DFT results

Sn4SSeTe2 (Cmmm), at 1 GPa by r²SCAN => unit-cell parameter a 8.679 Å, b lattice parameter 12.25 Å, lattice parameter c 4.327 Å, mass density 6.070 g/cc, mean nearest-neighbour (NN) spacing 3.023 Å, shortest Sn nearest-neighbour distance 2.962 Å
CaSb2RuO6 (R3), -1.5% uniaxial strain along [0001] by GGA-PBEsol => unit-cell parameter a 5.775 Å, lattice parameter c 14.36 Å, mass density 5.776 g/cc, mean nearest-neighbour (NN) spacing 2.046 Å, shortest Ca nearest-neighbour distance 2.192 Å, distance from calcium to the furthest atom in its first coordination sphere 2.395 Å
vanadium gallium carbide V₂GaC (R-3m) by r²SCAN => unit-cell parameter a 2.920 Å, lattice parameter c 19.36 Å, mass density 6.399 g/cc, mean nearest-neighbour (NN) spacing 2.185 Å [observed: V2GaC (P63/mmc): density 6.39 g/cm³ (theoretical density from lattice parameters)]
phenacite-type Ge₃N₄, (11-20) biaxial strain, ε = +1% by HSE => unit-cell parameter a 8.071 Å, lattice parameter c 3.105 Å, mass density 5.241 g/cc, mean nearest-neighbour (NN) spacing 1.836 Å, shortest Ge nearest-neighbour distance 1.831 Å, distance from germanium to the furthest atom in its first coordination sphere 1.848 Å [observed: unstrained Ge3N4 (P63/m): a = 8.032 Å (powder diffraction); unstrained Ge3N4 (hexagonal): density 5.25 g/cm³ (powder, 298 K)]
W₃Se₄STe (Cm), under 2 GPa by r²SCAN+D3(BJ) => unit-cell parameter a 12.98 Å, b lattice parameter 3.300 Å, lattice parameter c 10.11 Å, mass density 9.393 g/cc, mean nearest-neighbour (NN) spacing 2.500 Å, shortest Te nearest-neighbour distance 2.703 Å
tin zinc oxide Sn₂ZnO₃ (P2₁/m) by r²SCAN+rVV10 => unit-cell parameter a 6.023 Å, b lattice parameter 3.961 Å, lattice parameter c 8.684 Å, mass density 5.660 g/cc, mean nearest-neighbour (NN) spacing 2.088 Å, conventional-cell β 96.54 deg
indium gallium aluminum phosphide InGa₂Al₃P₆ (P3m1) by r²SCAN => unit-cell parameter a 3.902 Å, lattice parameter c 19.32 Å, mass density 3.396 g/cc, mean nearest-neighbour (NN) spacing 2.381 Å
Nb₃V intermetallic (Cmcm), uniaxial [001] strain of -2% by r²SCAN => unit-cell parameter a 9.072 Å, b lattice parameter 9.292 Å, lattice parameter c 3.184 Å, mass density 8.158 g/cc, mean nearest-neighbour (NN) spacing 2.746 Å, shortest V nearest-neighbour distance 2.719 Å
potassium zinc phosphide KZn₄P₃ (R-3m) by GGA-PBEsol => unit-cell parameter a 3.994 Å, lattice parameter c 33.80 Å, mass density 4.199 g/cc, mean nearest-neighbour (NN) spacing 2.478 Å [observed: a = 4.045, c = 34.184 Å (200 K, diffraction)]
barium bismuth aluminum oxide BaBi₂Al₂O₇ (R32) by HSE => unit-cell parameter a 5.525 Å, lattice parameter c 24.26 Å, mass density 5.604 g/cc, mean nearest-neighbour (NN) spacing 1.891 Å
neptunium copper telluride NpCuTe₂ (P2₁/c) by GGA-PBEsol (remark: doubtful) => unit-cell parameter a 6.414 Å
hafnium tantalum niobium carbide HfTa₃Nb₃C₇ (R3m), under 2.5 GPa by r²SCAN => unit-cell parameter a 3.171 Å, lattice parameter c 54.36 Å, mass density 11.41 g/cc, mean nearest-neighbour (NN) spacing 2.231 Å, shortest Ta nearest-neighbour distance 2.216 Å, distance from tantalum to the furthest atom in its first coordination sphere 2.242 Å
PtLi8 (I4/mmm) by r²SCAN (remark: doubtful) => unit-cell parameter a 8.657 Å, mean nearest-neighbour (NN) spacing 2.646 Å, shortest Pt nearest-neighbour distance 2.693 Å
ZnSnAsP (I2₁2₁2₁) by HSE => unit-cell parameter a 5.755 Å, b lattice parameter 5.780 Å, lattice parameter c 11.56 Å, mass density 5.008 g/cc, mean nearest-neighbour (NN) spacing 2.454 Å, shortest P nearest-neighbour distance 2.403 Å
FeCo₃Pd intermetallic (P-1), uniaxial [010] strain of +0.5% by GGA-PBEsol => unit-cell parameter a 5.674 Å, b lattice parameter 6.696 Å, lattice parameter c 6.728 Å, mass density 9.739 g/cc, mean nearest-neighbour (NN) spacing 2.456 Å, shortest Fe nearest-neighbour distance 2.430 Å
magnesium zinc oxide MgZn₇O₈ (Cm), (100) biaxial strain, ε = +0.8% by r²SCAN => unit-cell parameter a 10.41 Å, b lattice parameter 6.541 Å, lattice parameter c 7.587 Å, mass density 5.297 g/cc, mean nearest-neighbour (NN) spacing 1.975 Å, shortest O nearest-neighbour distance 1.962 Å
Ti₃Sn intermetallic (Pm-3m) by r²SCAN => unit-cell parameter a 4.157 Å, mass density 6.064 g/cc, mean nearest-neighbour (NN) spacing 2.939 Å [observed: Ti3Sn (P63/mmc): density 6 g/cm³]
Rh2Al3 (P-3m1) by r²SCAN => unit-cell parameter a 4.159 Å, lattice parameter c 5.096 Å, mass density 6.237 g/cc, mean nearest-neighbour (NN) spacing 2.500 Å
Zn₄HgSeTe₄ (P1), (001) biaxial strain, ε = +0.8% by HSE => unit-cell parameter a 6.190 Å, b lattice parameter 7.560 Å, lattice parameter c 7.479 Å, mass density 5.997 g/cc, mean nearest-neighbour (NN) spacing 2.599 Å, shortest Te nearest-neighbour distance 2.653 Å
Ga₄P₃As (R3m) by r²SCAN => unit-cell parameter a 3.892 Å, lattice parameter c 38.15 Å, mass density 4.447 g/cc, mean nearest-neighbour (NN) spacing 2.369 Å
MnN (I4/mmm), +2% biaxial strain in the (001) plane by GGA-PBEsol => unit-cell parameter a 2.962 Å, lattice parameter c 4.007 Å, mass density 6.514 g/cc, mean nearest-neighbour (NN) spacing 2.003 Å, shortest N nearest-neighbour distance 2.003 Å, distance from nitrogen to the furthest atom in its first coordination sphere 2.094 Å [observed: unstrained MnN (I4/mmm): a = 2.994, c = 4.175 Å (synchrotron powder X-ray diffraction)]
GaB₄P₅ (R3m), (0001) biaxial strain, ε = -1% by r²SCAN => unit-cell parameter a 3.286 Å, lattice parameter c 41.53 Å, mass density 3.436 g/cc, mean nearest-neighbour (NN) spacing 1.991 Å, shortest P nearest-neighbour distance 1.957 Å, distance from phosphorus to the furthest atom in its first coordination sphere 2.002 Å
CH₃F₂NOS (P-1), (100) biaxial strain, ε = -2% by HSE06+D3 => unit-cell parameter a 5.222 Å, b lattice parameter 6.116 Å, lattice parameter c 6.869 Å, mass density 1.900 g/cc, mean nearest-neighbour (NN) spacing 1.302 Å, shortest N nearest-neighbour distance 1.447 Å [observed: CH3F2NOS (P-1): a = 5.22, b = 6.383, c = 7.041 Å (single crystal, 140 K, single-crystal X-ray diffraction, on the paper's own axes)]
Re₃Ru intermetallic (Imm2) by r²SCAN => unit-cell parameter a 2.739 Å, b lattice parameter 8.795 Å, lattice parameter c 4.782 Å, mass density 19.02 g/cc, mean nearest-neighbour (NN) spacing 2.689 Å, shortest Re nearest-neighbour distance 2.686 Å